First-principles data

formula; space group; system; functional; remark; result; experiment
La₂S₂Te; Immm; -; r²SCAN; -; lowest zone-centre optic mode frequency (negative when imaginary) 32.30 cm-1; -
PdRuF6; R-3; +0.5% biaxial strain in the (0001) plane; PBEsol; -; "E(ε) − E(0) 0.099 meV/atom; average of the two in-plane principal stresses (tension taken as positive) 0.206 GPa"; -
ReVZr₂; R3̄m; -; optB86b-vdW; -; "electronic DOS in a window of about ±0.4 eV centered on the Fermi energy 0.946 states/eV per atom; maximum site-projected spin moment 1.932 μ_B"; -
CaMg2CdO4; Cmmm; +3% biaxial strain in the (001) plane; PBEsol+D3(BJ); -; "average high-frequency dielectric constant 4.148; mean long-wavelength refractive index 2.037"; -
BiCaIO₂; I4mm; -; r²SCAN; -; formation energy from the elements -2.0 eV/atom; -
Cu2ZnSnSe3Te; Cm; +2.4% biaxial strain in the (001) plane, other dimensions held; r²SCAN; -; "average distance from each atom to its closest neighbor 2.501 Å; shortest bond length from Zn to its first coordination sphere 2.519 Å; longest Zn bond length in the first coordination shell 2.682 Å"; -
Rh4Sn3Pb5; P-43m; -; AM05; -; cell volume per atom 23 Å3/atom; -
HfOSc; P4/nmm; -; PBEsol; without LO-TO splitting; highest phonon wavenumber at q = 0 (without LO–TO splitting) 438 cm-1; -
Pb₅Si₃; Amm2; -; r2SCAN+SOC; -; cell volume per atom 32 Å3/atom; -
Xe; P6₃/mmc; external pressure of 1.5 GPa; vdW-DF3-opt1; -; theoretical bandgap 6.2 eV; Xe (Fm-3m) at ambient pressure: band gap = 9.33 eV (limit of the j=3/2 exciton series)
LaPt₂Zn₃; P6/mmm; -; LDA; -; formation energy from the elements -0.7 eV/atom; -
Mg3TiIr4; P4/mmm; -; LAK; -; formation energy from the elements -0.7 eV/atom; -
ordered In₀.₅Ga₀.₅S; Pmn2₁; uniaxial [010] strain of -2.4%; HSE06; -; theoretical bandgap 2.8 eV; -
Sr2Zn2OSe2F2; I4/mmm; -; r²SCAN; without LO-TO splitting; highest phonon wavenumber at q = 0 (without LO–TO splitting) 418 cm-1; -
Ga₄N₂PSb; Pm; -; HSE06; without LO-TO splitting; highest phonon wavenumber at q = 0 (without LO–TO splitting) 588 cm-1; -
Cu3Au-type Pt₃V; -; uniaxial [001] strain of -1.5%; CHGNet 0.3.0 (machine-learned potential); -; lowest zone-centre optic mode frequency (negative when imaginary) 50.06 cm-1; -
BrISb₂Zn₄; I4̄; -; HSE06; -; theoretical lowest direct band-gap energy E_dir 1.916 eV; -
BPbTi₃; Pm3̄m; -; LDA; -; formation energy from the elements -0.4 eV/atom; -
Hg₂Mg₂SeTe₃; P4̄m2; -; HLE16; -; directionally averaged hole effective mass (harmonic mean) 0.408 m_e; -
Te; P3₁21; -; PBEsol; -; K0 37 GPa; bulk modulus = 23 GPa (298 K)
Cd2STe; Cm; -; r²SCAN; -; electronic DOS in a window of about ±0.2 eV centered on the Fermi energy 0.128 states/eV per atom; -
Si₂TiV₂Zr; P4mm; keeping the ZrTiTa₂Si₂ lattice; r²SCAN; -; lowest zone-centre optic mode frequency (negative when imaginary) 129.5 cm-1; -
Na₂S₃SeSiSr; Cm; -; r²SCAN; -; static dielectric constant ε0 10; -
MoPt2-type Pt₂V; Immm; +2% biaxial strain in (001), no Poisson relaxation; HSE06; -; theoretical bandgap 0.0 eV; -
AlAu₂Cd; P4/mmm; -; MACE-MPA-0 (machine-learned potential); doubtful: it relaxed to a cell whose proportions differ from the given one's by over 8%; "shear modulus (VRH average) 10.74 GPa; VRH-averaged elastic modulus E 31.11 GPa; stiffness matrix element C11 125.5 GPa; stiffness matrix element C12 75.90 GPa; stiffness matrix element C13 100.9 GPa; stiffness matrix element C33 107.1 GPa"; -
AlCZr; P4/nmm; -; PBEsol; -; electrical resistivity at 300 K 16 μΩ·cm; -
Ge₅Si; P4̄m2; -; r²SCAN; -; formation energy from the elements 0.0 eV/atom; -
InGaAs2; Cm; +0.75% biaxial strain in the (001) plane; r²SCAN; -; lowest zone-centre optic mode frequency (negative when imaginary) 44.50 cm-1; -
CGe₅Si₂; P3m1; -; GFN1-xTB (tight binding); -; cell volume per atom 21 Å3/atom; -
Fe4Ga4SiGe; C2/m; -; optB86b-vdW; not the ground state; theoretical bandgap 0.0 eV; -
HfMnRhRu; F4̄3m; -; PET-OMat-S (machine-learned potential); -; "shear modulus (VRH average) 75.83 GPa; VRH-averaged elastic modulus E 198.4 GPa; stiffness matrix element C11 246.1 GPa; stiffness matrix element C12 135.9 GPa; stiffness matrix element C44 93.88 GPa; VRH Poisson's ratio 0.308"; -
SeTeZr; C2/m; -; rVV10; -; cell volume per atom 29 Å3/atom; -